DFT results

Within PBE, Zn6S3Te2Se (P31m) is found to have a hole mass (harmonic mean over directions) of 0.271 m_e, a shear modulus (Hill average) of 26.61 GPa, a Young's modulus (Hill average) of 68.76 GPa, an elastic constant C11 of 91.76 GPa and an elastic constant C12 of 39.35 GPa.
Within rSCAN, pyrite-type PtSb2 (Pa-3) is found to have a density of states within about 0.4 eV of the Fermi level of 0.137 states/eV per atom.
Within PBEsol+SOC, Cs2PdC2 (P-3m1) (remark: doubtful) is found to have a hole mass (harmonic mean over directions) of 0.625 m_e.
Measurements on unstrained Ba2In2O5 (Ima2) find a volume of 16.97 Å³/atom (diffraction). Ba2In2O5 (Ima2) (-1% uniaxial strain along [100]) was studied in PET-OMat-S (machine-learned potential), where its volume equals 17.7 Å³/atom.
LaGa3B4O12 (R32) was studied in PBE, where its formation energy equals -2.35 eV/atom.
Within PBE, TaCrAlC (P63mc) is found to have a density of states within about 0.2 eV of the Fermi level of 0.574 states/eV per atom.
MoVSe4 (Pc) (lattice parameters set to ZrVSe4 values) was studied in PBE, where its net magnetic moment equals 0.39 μB/atom.
ordered Mg0.75Zn0.25O (Pm-3m) (sheared by +0.75% between the [001] and [110] axes) was studied in GW (G0W0 from PBEsol), where its calculated smallest direct gap equals 5.509 eV.
IrCo (R-3m) (-1.2% strain applied along the [0001] axis) was studied in optB88-vdW, where its density of states within about 0.4 eV of the Fermi level equals 1.298 states/eV per atom and its largest spin moment on one atom equals 1.334 μB.
Within LDA, Fe2CoNi (P2/m) is found to have a density of states within about 0.2 eV of the Fermi level of 1.163 states/eV per atom, a mean Fermi velocity of 2.419 10⁵ m/s, a spin polarisation near the Fermi level of -48.36 % and a largest spin moment on one atom of 2.396 μB.
Within r²SCAN, NbCoSi (P-62m) is found to have a lattice constant a of 6.156 Å, a lattice constant c of 3.632 Å, a density of 7.519 g/cm³, a mean distance to the nearest neighbour of 2.434 Å, a shortest distance from Si to its first shell of neighbours of 2.364 Å and a longest distance from Si to its first shell of neighbours of 2.591 Å.
Within SevenNet-l3i5 (machine-learned potential), ScGaAl2N4 (Cm) (under 2.5 GPa pressure) is found to have a volume of 11.7 Å³/atom.
In2GaN3 (P-3m1) ((10-10) plane strained biaxially by +2.25%, remaining dimensions unchanged) was studied in LDA, where its energy relative to the unstrained cell equals 15.17 meV/atom and its mean in-plane stress, positive in tension equals 9.198 GPa.
Within PBEsol, CaZn3O4 (I-42m) is found to have a mean electron effective mass of 0.26 m_e.
Within SevenNet-0 (machine-learned potential), NiAl2 (P-3m1) ((0001) biaxial strain, ε = +1%) is found to have a volume of 13.9 Å³/atom.
ordered PbSi0.5Ge1.5 (P3m1) was studied in PET-MAD-S 1.6 (machine-learned potential), where its bulk modulus equals 51 GPa.